{"formula": "ordered Ti0.5Hf0.5O2", "sg": "#65", "xc": "MACE-MPA-0+D3(BJ) (machine-learned potential)", "ΔE_f [eV atom⁻¹]": -3.46, "experiment": "HfTiO4 (orthorhombic alpha-PbO2 type, disordered, Pbcn): formation enthalpy -2034 kJ/mol (powder, 298 K, oxide-melt solution calorimetry with tabulated oxide enthalpies)"}
{"formula": "VTi3Si3Ge", "sg": "#6", "xc": "DFT (LDA)", "ΔE_f [eV atom⁻¹]": -0.70}
{"formula": "GaBNSb", "sg": "#160", "xc": "rev-vdW-DF2", "ΔE_f [eV atom⁻¹]": -0.01}
{"formula": "BiNbSe4", "sg": "#65", "xc": "MACE-MPA-0 (machine-learned potential)", "ΔE_f [eV atom⁻¹]": -0.36}
{"formula": "Zn2HfSnO6", "sg": "#146", "xc": "WC", "ΔE_f [eV atom⁻¹]": -2.16}
{"formula": "tungsten trisulphide (WS3)", "sg": "#191", "xc": "PW91", "remark": "doubtful: it includes the strain energy of another functional's geometry", "ΔE_f [eV atom⁻¹]": -0.08}
{"formula": "ordered Ge1.5Si1.5N4", "sg": "#9", "xc": "DFT (r2SCAN)", "ΔE_f [eV atom⁻¹]": -0.68}
{"formula": "CsAu3O2", "sg": "P-3m1", "xc": "DFT-PBEsol", "ΔE_f [eV atom⁻¹]": -0.39}
{"formula": "Au3AsS3", "sg": "#160", "xc": "DFT (r2SCAN)", "ΔE_f [eV atom⁻¹]": 0.26}
{"formula": "ordered WSe0.25Te1.75", "sg": "#6", "xc": "r²SCAN+rVV10", "remark": "doubtful: it includes the strain energy of another functional's geometry", "ΔE_f [eV atom⁻¹]": -0.13}
{"formula": "Fe2PtPd", "sg": "#123", "case": "ferromagnetic", "xc": "DFT-PBE", "ΔE_f [eV atom⁻¹]": -0.15}
{"formula": "ordered GaSe0.5S0.5", "sg": "#31", "xc": "WC", "remark": "doubtful: it includes the strain energy of another functional's geometry", "ΔE_f [eV atom⁻¹]": -0.54}
{"formula": "Pd4GeSi", "sg": "C2/m", "xc": "DFT (r2SCAN)", "remark": "doubtful: it includes the strain energy of another functional's geometry", "ΔE_f [eV atom⁻¹]": -0.53}
{"formula": "TaCoGe2Si2", "sg": "#160", "xc": "PW91", "ΔE_f [eV atom⁻¹]": -0.07}
{"formula": "cuprous aluminate (CuAlO2)", "sg": "#99", "xc": "AM05", "remark": "doubtful", "ΔE_f [eV atom⁻¹]": -1.29}
{"formula": "lutetium hafnate pyrochlore", "xc": "MACE-MPA-0 (machine-learned potential)", "ΔE_f [eV atom⁻¹]": -3.73}